crystal  space group  method  log moment slope with log volume  hydrostatic bulk modulus [GPa]  experimental value
intermetallic Sc$_{2}$CrCo$_{3}$  P6$_{3}$/mmc, hexagonal  r2SCAN  1.54  107  -
intermetallic La$_{5}$Mg$_{4}$Ag  P4/mmm, tetragonal  r2SCAN  3.61  37.2  -
zirconium vanadium selenide ZrVSe$_{4}$  C2/m, monoclinic  r2SCAN+rVV10  0.26  29.9  -
calcium chromium carbide CaCr$_{4}$C$_{4}$  I4/m, tetragonal  r2SCAN  2.64  186  -
intermetallic Gd$_{3}$Au$_{7}$Sn$_{3}$  P6$_{3}$/m, hexagonal  r2SCAN  0.01  92.0  -
Mn3Sn  Fm-3m  r2SCAN  0.66  76.7  Mn3Sn (hexagonal kagome, antiferromagnetic, P63/mmc): bulk modulus 64.5 GPa (single crystal, 300 K, resonant ultrasound spectroscopy)
Zr2Cr3Mn  C2/m  r2SCAN  1.50  92.4  -
CeAg2Ge2 (cerium silver germanide)  I4/mmm  r2SCAN  0.59  86.0  -
scandium zirconium iron silicide ScZrFeSi$_{2}$  C2/m, monoclinic  r2SCAN  1.75  127  -
cerium scandium germanide CeScGe  I4/mmm, tetragonal  r2SCAN  0.41  62.5  -
CaCo$_{2}$GeP  I4mm, tetragonal  r2SCAN  3.64  98.1  -
intermetallic La$_{2}$ZnIn$_{3}$  Cm, monoclinic  r2SCAN  -0.37  58.0  -